With SevenNet-0 (machine-learned potential), we obtain for the sodium nickel vanadium oxide Na₂NiVO₄ [C2/m, #12] (remark: without LO-TO splitting) a highest zone-center phonon frequency of 576 cm⁻¹.
Calculations on a nanosheet of WSeTe (+1.5% biaxial strain in its plane) with Stillinger-Weber (force field) (remark: without LO-TO splitting) yield a highest zone-center phonon frequency of 343 cm⁻¹.
Calculations on the tungsten molybdenum oxide WMoO₄ [P6̄m2, #187] with PET-OMat-S+D3(BJ) (machine-learned potential) (remark: without LO-TO splitting) yield a highest zone-center phonon frequency of 716 cm⁻¹.
With SevenNet-0 (machine-learned potential), we obtain for the tungsten niobium silicide WNbSi₂ [Pmc2₁, #26] (remark: without LO-TO splitting) a highest zone-center phonon frequency of 373 cm⁻¹.
Calculations on Sn₃PtS₇Se [R3m, #160] (+1% uniaxial strain along [0001]) with PBEsol (remark: without LO-TO splitting) yield a highest zone-center phonon frequency of 334 cm⁻¹.
With SevenNet-l3i5 (machine-learned potential), we obtain for Mn₃Ni₃AsP₂ [P6̄, #174] (remark: not the ground state; without LO-TO splitting) a highest zone-center phonon frequency of 397 cm⁻¹.
With SevenNet-0 (machine-learned potential), we obtain for the tungsten molybdenum niobium oxide WMoNbO₉ [P4mm, #99] (remark: without LO-TO splitting) a highest zone-center phonon frequency of 888 cm⁻¹.
Calculations on LiAlS2 [P3m1] (+3% biaxial strain in the (0001) plane) with PBEsol (remark: without LO-TO splitting) yield a highest zone-center phonon frequency of 544 cm⁻¹.
Calculations on B20 CoSi [P213] with GFN1-xTB (tight binding) (remark: without LO-TO splitting) yield a highest zone-center phonon frequency of 412 cm⁻¹. Experimentally, it has a highest zone-centre phonon of 420 cm⁻¹ (single crystal, infrared reflectivity).
Calculations on the tantalum niobium phosphide TaNbP₂ [Imm2, #44] (-0.8% biaxial strain in the (001) plane) with SevenNet-l3i5 (machine-learned potential) (remark: without LO-TO splitting) yield a highest zone-center phonon frequency of 329 cm⁻¹.
Calculations on TiAl2 [Cmmm] (-1% uniaxial strain along [010]) with PET-OMAD-S (machine-learned potential) (remark: without LO-TO splitting) yield a highest zone-center phonon frequency of 348 cm⁻¹.
With MACE-MPA-0 (machine-learned potential), we obtain for Hg4SSe3 [Cm] (remark: without LO-TO splitting) a highest zone-center phonon frequency of 215 cm⁻¹.
With LDA, we obtain for the magnesium copper telluride MgCu₂Te₂ [P4̄m2, #115] (remark: without LO-TO splitting) a highest zone-center phonon frequency of 263 cm⁻¹.
Calculations on Zn2HgSeTe2 [I-4m2] with r²SCAN (remark: without LO-TO splitting) yield a highest zone-center phonon frequency of 188 cm⁻¹.
With MACE-MPA-0 (machine-learned potential), we obtain for NaCdHBr2 [Pmmm] (remark: without LO-TO splitting) a highest zone-center phonon frequency of 1649 cm⁻¹.
With PBEsol, we obtain for strontium titanate (SrTiO₃) [P4mm, #99] (on the lattice of BaTiO3) (remark: without LO-TO splitting) a highest zone-center phonon frequency of 559 cm⁻¹. As measured, unstrained SrTiO3 (cubic perovskite, Pm-3m) has a highest zone-centre phonon of 544 cm⁻¹ (single crystal, 300 K, infrared ellipsometry).